{"compound": "OsClF3", "space_group": "P-1", "method": "r2SCAN+rVV10", "atomic volume [A^3/atom]": 16.5}
{"compound": "Sr3In2", "space_group": "C2/c", "method": "r²SCAN", "atomic volume [A^3/atom]": 37.0}
{"compound": "SrCaLa", "space_group": "P4/nmm", "method": "r²SCAN", "atomic volume [A^3/atom]": 45.8}
{"compound": "K3Au3Bi2", "space_group": "R-3m", "method": "r2SCAN+rVV10", "atomic volume [A^3/atom]": 30.0}
{"compound": "La4CoPt3", "space_group": "Pmm2", "method": "r²SCAN", "atomic volume [A^3/atom]": 24.7}
{"compound": "Y2GeSi", "space_group": "Amm2", "method": "r²SCAN", "atomic volume [A^3/atom]": 22.2}
{"compound": "Mg2AuInS4", "space_group": "I-42m", "method": "r²SCAN", "atomic volume [A^3/atom]": 23.4}
{"compound": "C18H2BrClF10", "space_group": "P-1", "method": "r2SCAN+rVV10", "atomic volume [A^3/atom]": 12.7}
{"compound": "Fe6CoPt12", "space_group": "R-3", "method": "r²SCAN", "atomic volume [A^3/atom]": 14.4}
{"compound": "Fr2RbLaF6", "space_group": "Fm-3m", "method": "r²SCAN", "atomic volume [A^3/atom]": 24.9}
{"compound": "NaPuF4", "space_group": "P4/mmm", "method": "r²SCAN", "atomic volume [A^3/atom]": 14.4}
{"compound": "Mn8Ru", "space_group": "I4/mmm", "method": "r²SCAN", "atomic volume [A^3/atom]": 13.9}
{"compound": "MgHfAgAu", "space_group": "F-43m", "method": "r²SCAN", "atomic volume [A^3/atom]": 18.4}
{"compound": "PtCu6Au5", "space_group": "Immm", "method": "r²SCAN", "atomic volume [A^3/atom]": 14.3}
{"compound": "Pb2Mn3(HPO4)2(PO4)2", "space_group": "P21/c", "method": "r2SCAN+U", "atomic volume [A^3/atom]": 12.4, "measured": "volume 12.29 Å³/atom (296 K, diffraction)"}
{"compound": "Ca6P3O", "space_group": "Cmc21", "method": "r2SCAN+rVV10", "atomic volume [A^3/atom]": 25.5}